First-principles data

SiGe [P3m1, trigonal], B(Si) defect (next to 3 Ge and 1 Si), 1 in every 12 substituted by DFT (PBE) → unit-cell edge length a 3.909 Å, cell parameter along the c axis 9.618 Å, ⟨d_NN⟩ (dopant site, 4-fold coordination) 2.139 Å, relative change in volume per atom -3.564 %
Ge5Si2 [C2/m, monoclinic], Sb(Ge) defect (site 1 of 5), dopant: Sb, 5% by DFT (PBEsol) → unit-cell edge length a 13.25 Å, cell parameter along the b axis 4.013 Å, cell parameter along the c axis 11.92 Å, ⟨d_NN⟩ (dopant site, 4-fold coordination) 2.621 Å, relative change in volume per atom 2.104 %
WMoN2 [P3m1] by DFT (PBE) → unit-cell edge length a 5.744 Å, cell parameter along the c axis 5.721 Å
Na2AuSn [F-43m, cubic] by DFT (PBEsol) → unit-cell edge length a 6.948 Å
PdSe2 [Pa-3], Co substituting for Pd, 1 in 8 by DFT (PBE) → unit-cell edge length a 6.214 Å, ⟨d_NN⟩ (dopant site, 6-fold coordination) 2.439 Å, relative change in volume per atom -2.576 %
LiZnPS4 [I-4, tetragonal] by DFT (PBEsol) → unit-cell edge length a 5.720 Å, cell parameter along the c axis 8.881 Å, theoretical density 2.647 g/cm3, mean nearest-neighbor separation 2.143 Å, shortest interatomic contact 2.054 Å; vs experimental value: a = 5.738, c = 8.914 Å (diffraction)
Y2Sc3N5 [R-3m, rhombohedral] by DFT-LDA → unit-cell edge length a 3.246 Å, cell parameter along the c axis 39.75 Å
Ga3Al5N8 [Cm] by DFT-LDA → unit-cell edge length a 20.86 Å, cell parameter along the b axis 3.118 Å, cell parameter along the c axis 5.391 Å
wurtzite SiC, In(Si) defect, 1 in every 18 substituted by DFT (PBEsol) → unit-cell edge length a 3.098 Å, cell parameter along the c axis 5.109 Å, ⟨d_NN⟩ (dopant site, 4-fold coordination) 2.132 Å, relative change in volume per atom 2.673 %
Ge3Si [P-4m2, tetragonal] by DFT (PBEsol) → unit-cell edge length a 3.964 Å, cell parameter along the c axis 5.605 Å, theoretical density 4.638 g/cm3, mean nearest-neighbor separation 2.418 Å, average bond length from Ge to its 4 closest atoms 2.434 Å
AuIn4 [C2/m, monoclinic] by DFT (PBEsol) → unit-cell edge length a 6.152 Å, cell parameter along the b axis 3.552 Å, cell parameter along the c axis 11.07 Å, theoretical density 9.153 g/cm3, mean nearest-neighbor separation 2.922 Å, lattice angle β of the conventional cell 100.1 °
TiPdGe [P-62m, hexagonal] by DFT (PBEsol) → unit-cell edge length a 6.554 Å, cell parameter along the c axis 3.689 Å, theoretical density 8.238 g/cm3, mean nearest-neighbor separation 2.550 Å, average bond length from Pd to its 4 closest atoms 2.486 Å; vs experimental value: a = 6.603, c = 3.7 Å (X-ray diffraction)
TaNb3Se8 [P3m1, trigonal] by PBE+D3(BJ) → unit-cell edge length a 3.425 Å, cell parameter along the c axis 24.57 Å
anatase TiO2 [I41/amd] by DFT (PBEsol) → unit-cell edge length a 3.770 Å, cell parameter along the c axis 9.552 Å; vs experimental value: a = 3.78, c = 9.51 Å (anatase, single crystal)
Hg5SSe4 [R3m, rhombohedral] by DFT (PBEsol) → unit-cell edge length a 4.308 Å, cell parameter along the c axis 52.81 Å, theoretical density 7.927 g/cm3, mean nearest-neighbor separation 2.626 Å, shortest interatomic contact 2.551 Å
Tl3Al3Se5Te [Cm, monoclinic], Ti(Al) defect (site 3 of 3), 1 in every 9 substituted by PBE+D3(BJ) → unit-cell edge length a 19.91 Å, cell parameter along the b axis 3.979 Å, cell parameter along the c axis 9.359 Å, ⟨d_NN⟩ (dopant site, 4-fold coordination) 2.600 Å, relative change in volume per atom -0.674 %